Computed values

Formula	Symmetry	Case	Method	Theoretical energy band gap [eV]	experiment
tetragonal Ga3Al2As5	I-4m2, no. 119	-	PBEsol	0.93	Al0.40Ga0.60As (alloy, F-43m): band gap = 1.92 eV (film, 296 K, band-edge photoluminescence peak energy, composition by AES)
tetragonal MgIr2Ga2	P4/mbm, no. 127	-	OFR2	0.00	-
Zr3AlSe	Cmcm	on the lattice of Zr3AlS	HSE06	0.00	-
tetragonal MgSn3O4	I4mm, no. 107	in the unit cell of CdSn3O4	HSE06+D3(BJ)	1.89	-
tetragonal Co6LiZnGa4	I4/mmm, no. 139	+1% (100) biaxial strain	r2SCAN	0.00	-
trigonal Hf2Sn3S4Se6	P3m1, no. 156	-	rev-vdW-DF2	0.36	-
RbKAgP	P21/m	-	HSE06	1.85	-
orthorhombic CaIrPb2	Cmcm, no. 63	+2% biaxial (001) strain at constant perpendicular cell length	SG4	0.00	-
cubic antiperovskite Ca3GeO	-	+3% (001) biaxial strain	PBEsol	0.00	Ca3GeO (Imma): optical gap = 0.8 eV (from a Tauc plot for a direct gap, at room temperature, by diffuse reflectance, on a pressed powder)
rhombohedral HfNF	R-3m, no. 166	-	TASK	3.40	-
rhombohedral Li3TeS3F	R3m, no. 160	-	HSE06	3.44	-
trigonal Ta3W2CN4	P3m1, no. 156	in the unit cell of Ta3Zr2CN4	BEEF-vdW	0.00	-
CO2	Pnma	at 0.5 GPa	HSE06+D3	8.42	-
orthorhombic C4H6N2S2Sn	Pmmn, no. 59	at p = 2 GPa	LDA	3.52	-
triclinic C32H34N2O2Te2	P-1, no. 2	-	r2SCANh	1.00	-
rhombohedral Al7As4Sb3	R3, no. 146	+2.4% uniaxial strain parallel to [0001]	r2SCAN	1.52	Al7As4Sb3 (alloy, F-43m): band gap = 1.64 eV (film, photocurrent spectrum)